ZnGaGeN3 (C2221) by DFT-HSE06 -> formation energy -0.34 eV/atom
GeSi4S6 (F-43m) by DFT-r2SCAN -> density 2.30 g/cm³, energy above competing phases 40 meV/atom, cohesive energy 4.24 eV/atom
BaRu2B2 (I4/mmm) by PBEsol with the coupling to phonons -> Sommerfeld coefficient γ 13.28 mJ/(mol K²)
HgSiN2 (I-42d) by DFT-r2SCAN -> calculated band gap 0.94 eV
SnBi2 (P-3m1) by r2SCAN+rVV10 -> net magnetic moment 0.00 μB/atom
TmScO3 (R-3) by DFT-r2SCAN -> formation energy -3.88 eV/atom
CsLiMg3Bi2Se (Aem2) by r2SCAN+rVV10 -> bulk modulus 23 GPa
CaICl (C2/m) by rev-vdW-DF2 -> volume 34.1 Å³/atom
Rb2NiF5 (P4/mmm) by r2SCAN+U -> volume 18.0 Å³/atom
NaAg3Sc4S8 (R3m) by DFT-r2SCAN -> shear modulus 23 GPa, Young's modulus 61 GPa
Ba4BiNSe (I4mm), temperature: 600, bands: hse06, carriers: holes, doping: 19 by perturbation theory (r2SCAN) -> electronic permittivity, as AMSET was given it 7.5
MnTi2O6 (P42/mnm), element: Mn by PBEsol+U+V -> mean U by linear response 7.76 eV, mean V to the ligands by linear response 1.43 eV, d share of the valence-band top by PBEsol+U+V 1 %
Sc6SeS4 (C2/m) by DFT-r2SCAN -> ratio of the second-greatest to the greatest of the three principal plasma energies 0.91, share of sunlight that a flat surface absorbs 38 %, transmittance of daylight through a film 10 nm thick 49 %, plasmonic quality −ε1/ε2 at 633 nm 1.00, reflectance at 633 nm 66 %, contrast of the reflectance between polarisations at 633 nm 5 points
AlSiS3 (C2/m), temperature: 300 by Boltzmann equation in r2SCAN+rVV10 -> mean lattice thermal conductivity in r2SCAN with dispersion forces at 300 K 13.2 W/(m K), lattice thermal conductivity in its worst direction at 300 K by the Boltzmann equation in r2SCAN 2.87 W/(m K), ratio of the best direction's lattice thermal conductivity to the worst's at 300 K by the Boltzmann equation in r2SCAN 6.93, mean width of the phonons, as a share of their frequency, at 300 K by the Boltzmann equation in r2SCAN 1.11 %, share of the lattice thermal conductivity that is tunnelling between modes at 300 K by the Boltzmann equation in r2SCAN 2.14 %
PrCr2Si2C(102) surface (P4/mmm) by DFT-PBEsol -> surface energy 2.02 J/m2
Hf3GeO8 (P-43m) by r2SCAN, of the electrons alone, at long wavelengths -> birefringence 0.000, refractive index 2.140
Sc2SeS (R3m) by DFT-PBEsol -> formation energy -1.88 eV/atom
CrWO4 (P-1) by Boltzmann equation in r2SCAN -> share of the lattice thermal conductivity that is tunnelling between modes at 300 K by the Boltzmann equation in r2SCAN 0.87 %, mean width of the phonons, as a share of their frequency, at 300 K by the Boltzmann equation in r2SCAN 0.79 %
TaAlSi (Fdd2), (010) surface by DFT-r2SCAN -> work function 3.90 eV
BeZnSb4 (P41), temperature: 600, bands: hse06, carriers: electrons, doping: 19 by AMSET without the carriers' screening of phonons (r2SCAN's bands fitted to HSE06's, with spin-orbit coupling) -> Seebeck coefficient with 10¹⁹ electrons per cm³ at 600 K by AMSET -490 μV/K, peak power factor with electrons at 600 K by AMSET 131.9 μW/(cm K²), peak power factor with electrons at 600 K by AMSET along the best axis 175.2 μW/(cm K²), ratio of the best axis's peak power factor with electrons at 600 K by AMSET to the worst axis's at that doping 3.9, peak figure of merit with electrons at 600 K for an assumed lattice 2.59
MnP-type CrP, NSP calculation by DFT-r2SCAN -> volume 12.0 Å³/atom; vs measured: CrP (Pnma): volume = 12.47 Å³/atom (diffraction)
MgAl2SnP4 (I-4) by a fit to the RPA's screening (on r2SCAN's bands) -> inverse range of the screening 1.19 Å⁻¹
InGe3As3Se (F222), wavelength: 850, thickness: 800, diameter: 10, bias: 2.8, gap: HSE06, bands: hse06 by HSE06, with r2SCAN's spin-orbit correction -> calculated band gap in the photodiode 0.84 eV
Sc4CON2 (R-3m) by DFT-r2SCAN -> density 4.15 g/cm³, energy above competing phases 61 meV/atom, cohesive energy 6.61 eV/atom, states at Fermi level 0.05 per eV per atom
baddeleyite-type NbON (P21/c) by an optimally tuned hybrid (PBE-based) -> tuned share of exact exchange at short range 11.5 %, spread of the Wannier function that it's tuned on 2.04 Å²
Li2MgGa (F-43m) by DFT-r2SCAN -> width of the clear window above the lowest plasmon 0.24 eV, width of the hyperbolic range of photon energy 0.00 eV, chroma C* 31, lightness L* 70, redness a* -14, yellowness b* -28
CaMg5Ta2O2N6 (P4bm) by DFT-r2SCAN (remark: without LO-TO splitting) -> highest zone-center phonon frequency 788 cm-1
La3CrS6 (Pnnm) by DFT-r2SCAN (remark: the magnetic order is undecided) -> net magnetic moment 0.30 μB/atom
Cs2BaGeCl6 (P21/c) by r2SCAN+rVV10 -> bulk modulus 24 GPa
Li8TaNb7O24 (R3) by DFT-r2SCAN -> bulk modulus 119 GPa
W2Tc5Ge2 (P3m1) by DFT-PBEsol -> bulk modulus 289 GPa
HgZn2Sb3 (P21/c) by DFT-r2SCAN -> density 7.04 g/cm³, energy above competing phases 51 meV/atom, cohesive energy 1.86 eV/atom